Computed values

[optB88-vdW] WMoSe4 in P-6m2, neutral Mo vacancy, under +0.75% of biaxial strain in the (0001) plane, 24-atom cell: calculated max. energy gap near EF = 0.229 eV, calculated E_gap (HOMO-LUMO) = 0.000 eV [observed: Mo0.5W0.5Se2 (monolayer, P63/mmc): optical gap = 1.57 eV (monolayer, 300 K, photoluminescence)]
[r2SCAN meta-GGA] blue gold (AuIn2): heat of formation = -0.31 eV per atom [observed: formation enthalpy = -18 kcal/mol, or -0.26 eV/atom (298.15 K)]
[PBE+rVV10L] triclinic GeSi5 in P-1, no. 2, C at the Ge position (C(Ge)), 1-in-4 replacement (remark: doubtful: it includes the strain energy of another functional's geometry): energy of substitution = 1.66 eV
[DFT (PBEsol)] BaGaBO3H2 in P63/m, Ge substituting for B, 25% Ge: unit-cell edge length a = 5.134 Å, c-axis lattice parameter = 8.658 Å, mean dopant-site bond length (CN = 3) = 1.776 Å, volume change per atom = 3.899 %
[r2SCAN+rVV10] VFe in Pm-3m, (110) surface, 8.0 Å film (remark: doubtful): magnetic moment per atom = 0.17 μB per atom
[r2SCAN meta-GGA] orthorhombic GeSe, two-dimensional structure, layer count 1: calculated direct gap Eg,dir = 1.288 eV [observed: GeSe (Pnma): smallest direct gap = 1.52 eV (nanostructure, 4 layers, diffuse reflectance)]
[HSE06@PBE] HfSSe, two-dimensional structure: E_vac − E_VBM = 6.15 eV
[DFT-LDA] SrCaH4, (010) film, about 14 Å thick (on the ordered crystal's own axes), with Br for the outermost H: EA = 3.10 eV
[PET-OMAD-S (machine-learned potential)] monoclinic cesium gallium selenide (CsGaSe3) in P21/c, no. 14: heat of formation = -0.77 eV per atom
[PET-OMat-S (machine-learned potential)] CuAu-ordered GaAlAs2 in P-4m2: atomic volume = 23.7 Å³ per atom
[DFT (PBEsol)] tetragonal Nb-W compound NbW4(1 1 0) in I4/mmm, no. 139, 4.5 Å thin film: specific surface energy = 3.31 J/m²
[DFT-LDA] AuCuSn8 in C222 (remark: doubtful: it includes the strain energy of another functional's geometry): heat of formation = -0.05 eV per atom
[DFT (PBE)] monoclinic Be-Hf-Mn compound Be24HfMn in C2/m, no. 12, Ge at the Be position (Ge(Be)) (site 5 of 10), 1-in-24 replacement: unit-cell edge length a = 8.515 Å, lattice constant b = 7.362 Å, c-axis lattice parameter = 8.598 Å, mean dopant-site bond length (CN = 14) = 2.502 Å, volume change per atom = 3.978 %
[DFT (PBE)] La4ScIn3O12 in P-1: electron effective mass m* = 0.53 m₀
[DFT (PBE)] ScGaO3 in C2/m (remark: without LO-TO splitting): maximum zone-center phonon frequency (no LO-TO splitting) = 698 cm^-1
[vdW-DF-cx] beta-quartz GeO2: electron effective mass m* = 0.69 m₀
[MACE-MPA-0 (machine-learned potential)] monoclinic scandium indium nitride (ScIn2N3) in Cc, no. 9: bulk modulus B = 114 GPa
[r2SCAN meta-GGA] rutile-type SiO2, neutral vacancy on the Si sublattice (V(Si)), silicon-rich, 24 atoms/cell: formation enthalpy = 14.99 eV
[PET-OMAD-S (machine-learned potential)] tetragonal Li2CdGeSe4 in I-42m, no. 121, Zn at the Cd position (Zn(Cd)), 1-in-5 replacement: energy of substitution = -0.08 eV
[r2SCAN meta-GGA] orthorhombic SnGeSe2(1 1 0) in Cmc21, no. 36, 4.2 Å thin film: mean nearest-neighbour distance = 2.603 Å, height difference between the highest and lowest nuclei in the film = 2.628 Å, minimum nearest-neighbour distance = 2.538 Å
[HSE06 hybrid DFT] CdZn5S6 in P3m1: calculated energy band gap = 3.02 eV
[DFT (PBEsol)] monoclinic Cu2GeSe3(0 1 0) in Cc, no. 9, 5.9 Å thin film: specific surface energy = 0.37 J/m²
[r2SCAN meta-GGA] cubic Co in Fm-3m, no. 225, neutral interstitial Co (Co(i)), supercell of 27 atoms: N(E) within ~0.4 eV of EF = 0.803 states/eV per atom, near-EF spin polarization = -68.12 %, net μ_spin per cell = 49.33 Bohr magnetons, largest local magnetic moment (spin contribution) = 1.907 Bohr magnetons
[DFT (PBEsol)] hexagonal tantalum niobium vanadium nitride (TaNb2V3N6) in P-6, no. 174: atomic volume = 10.3 Å³ per atom